First-principles data

r2SCAN+SOC gives Sr2GeTe4 (P2_1/m) an electron effective mass m* of 0.48 mₑ. PET-OMat-S (machine-learned potential) predicts that Mo2SnB (R3m) has an elastic tensor component C44 of 88.94 GPa, a Poisson's ratio νH in the Hill approximation of 0.293, a polycrystalline longitudinal sound velocity of 5.470 km s⁻¹, a polycrystalline shear wave velocity of 2.961 km s⁻¹ and an elastic-constant Debye temperature TD of 397.4 K. r2SCAN+D3(BJ) gives VSnPtS6 (Cm) a net magnetic moment μ of 0.1 Bohr magnetons per atom. HSE06 gives ZrCrSi4C6 (Pmm2) a net magnetic moment μ of 0.2 Bohr magnetons per atom. PBEsol gives BaV4O6 (P4/mmm) (at the lattice parameters of BaNb4O6) a N(E) within ~0.4 eV of EF of 0.541 states/eV per atom, a DOS spin polarization near EF of 22.89 % and a largest atomic spin magnetic moment of 0.986 μ_B. PET-OMat-S (machine-learned potential) predicts that delta-TaNi3 has a bulk elastic modulus of 223 GPa. r2SCAN+D3(BJ) gives C14H12O8S4 (P-1) (ε_[001] = -1%, uniaxial) a hole effective mass mh* harmonically averaged over directions of 2.169 mₑ. PBEsol gives FeMn3Ni3 (R3m) a N(E) within ~0.2 eV of EF of 1.513 states/eV per atom. PBEsol predicts that PtNi2CuAl4 (P4mm) has a N(E) within ~0.2 eV of EF of 0.327 states/eV per atom. PET-OMat-S (machine-learned potential) predicts that A-lanthanum oxide ([11-20] axis strained by +2%, remaining dimensions unchanged) has a ΔE vs. the undeformed cell of 3.822 meV per atom and a longitudinal stress in uniaxial tension (+) or compression (−) of 3.632 GPa. OFR2 gives Hf2TaSe6 (R-3) a N(E) within ~0.2 eV of EF of 0.420 states/eV per atom. r2SCAN predicts that C14 TaCo2 (P6_3/mmc) (+1% biaxial (0001) strain at constant perpendicular cell length) has a N(E) within ~0.4 eV of EF of 1.368 states/eV per atom, a ΔE vs. the undeformed cell of 4.751 meV per atom and a half-trace of the in-plane stress tensor (compression negative) of 6.112 GPa. vdW-DF2 gives NbGe2 (niobium digermanide) (I4/mmm) (biaxially strained by +0.75% in the (001) plane) a calculated band gap of 0.0 eV. When unstrained NbGe2 (phase not stated) is measured, the band gap is 0 eV (metallic, no gap). PBEsol predicts that CoAg2AuIn2 (P-4m2) (at the lattice parameters of CoPd2AuIn2) has a N(E) within ~0.2 eV of EF of 0.428 states/eV per atom. r2SCAN gives VW2Si6 (Immm) (under an applied pressure of 4 GPa) an a-axis lattice constant of 3.168 Å, a b lattice parameter of 7.748 Å, a c-axis lattice parameter of 9.473 Å, a ρ_calc of 8.385 g/cc, a ⟨dNN⟩ of 2.551 Å and a min. Si–1NN distance of 2.529 Å. PBEsol predicts that Ni5Co2Cu4 (Cm) has a net magnetic moment μ of 0.5 Bohr magnetons per atom. PBEsol predicts that TaRuFeTl (F-43m) has an average volume per atom of 15 A^3/atom. mTASK predicts that Hf2MnS4 (C2/m) has a N(E) within ~0.2 eV of EF of 0.284 states/eV per atom, a DOS spin polarization near EF of -2.71 % and a largest atomic spin magnetic moment of 4.386 μ_B. PBEsol predicts that La2FeIr4Si3 (P-4m2) (remark: not the ground state) has a ρ_calc of 11.46 g/cc, a ⟨dNN⟩ of 2.575 Å, an a-axis lattice constant of 4.143 Å, a c-axis lattice parameter of 10.02 Å and an average first-shell bond length around the Si site of 2.435 Å. r2SCAN predicts that Fe7GaAl4 (P-3m1) has an a-axis lattice constant of 4.136 Å, a c-axis lattice parameter of 10.19 Å, a ρ_calc of 6.252 g/cc and a ⟨dNN⟩ of 2.466 Å. WC predicts that VWB2 (Amm2) has a calculated band gap of 0.0 eV. r2SCAN+SOC gives FePt2Ni (P4/mmm) (+1.5% biaxial (001) strain at constant perpendicular cell length) a net magnetic moment μ of 1.3 Bohr magnetons per atom. r2SCAN predicts that Ti2PtCuAl2 (P-6m2) (ε_[1-100] = -2.4%, uniaxial) has a calculated band gap of 0.0 eV. r2SCAN gives SrNb2S6 (P-31m) (remark: doubtful) an electron effective mass m* of 1.24 mₑ. HSE06 gives InGaPAs (Pmm2) a calculated minimum direct energy gap of 1.145 eV. CHGNet 0.3.0 (machine-learned potential) gives ZrAl3-type MnPd3 (biaxially strained by +1% in the (100) plane) an average volume per atom of 15 A^3/atom. Experiment gives unstrained MnPd3 (I4/mmm) a volume of 14.83 Å³/atom (diffraction). WC predicts that H4CrO2Cl2 (C2/m) (moments aligned in the same direction) has a net magnetic moment μ of 0.4 Bohr magnetons per atom. PET-MAD-S 1.6 (machine-learned potential) gives Be2ZnCd2SSe4 (Cm) (P1 order with 50% unlike pairs) a configurational energy relative to the ordered Cm structure containing 42% unlike pairs of 5.009 meV per atom. HSE06 gives Nb5CrMn4 (P4/mmm) (biaxially strained by -4.5% in the (001) plane) a N(E) within ~0.2 eV of EF of 0.267 states/eV per atom. HSE06 predicts that CsKLaBiS4 (P2/m) (remark: doubtful) has a hole effective mass mh* harmonically averaged over directions of 0.837 mₑ. GAM predicts that TaW5Ti (Fmm2) has a N(E) within ~0.2 eV of EF of 0.681 states/eV per atom. r2SCAN gives TiW2Mo4Al (R-3m) (R-3m site ordering, fraction of unlike pairs = 100%) an a-axis lattice constant of 4.453 Å, a c-axis lattice parameter of 21.76 Å, a ρ_calc of 11.01 g/cc and a ⟨dNN⟩ of 2.705 Å.